With r2SCAN meta-GGA, we obtain for Au7In2Bi in Cmmm a magnitude of C$_Q$(Bi) of 133 MHz and a highest nuclear quadrupole resonance frequency of bismuth of 22.1 MHz.
Calculations on tetragonal LaIrGeN in P4/nmm, tetragonal with r2SCAN meta-GGA yield an imaginary part of the interband dielectric function at 3 eV of 9.9 and an imaginary part of the interband dielectric function at 5 eV of 8.1.
Calculations on BaCuGaF6 in C2 with r2SCAN meta-GGA yield an electron effective mass m* of 0.66 m_e.
Calculations on antiperovskite Sr3SbN in Pm-3m with r2SCAN+rVV10 yield a computed min. direct gap of 0.51 eV and a computed E$_{gap}$ with SO coupling of 0.47 eV. Experiment gives it an optical gap of 1.15 eV (at an unstated temperature, by diffuse reflectance, on a powder) and a band gap of 1.15 eV (powder, diffuse reflectance).
Calculations on orthorhombic gallium tantalum fluoride (GaTa$_2$F$_{11}$) in Ibam, orthorhombic with r2SCAN meta-GGA yield a ΔH$_f$ of -3.19 eV/atom.
With r2SCAN+rVV10, we obtain for orthorhombic Sb$_2$Se$_3$ a compression modulus of 27 GPa. In experiments on it, the bulk modulus is 30 GPa (powder, pressure-volume equation of state).
Calculations on orthorhombic barium aluminum arsenide (Ba$_3$AlAs$_3$) in Cmce, orthorhombic with r2SCAN+rVV10 yield a ⟨q$_{Bader}$⟩(Ba) of 1.32 e, a ⟨q$_{Bader}$⟩(Al) of 1.90 e and a ⟨q$_{Bader}$⟩(As) of -1.96 e.
With r2SCAN meta-GGA, we obtain for orthorhombic rubidium platinum uranium sulfide (RbPtUS$_3$) in Cmcm, orthorhombic an average volume per atom of 24.8 Å³ per atom.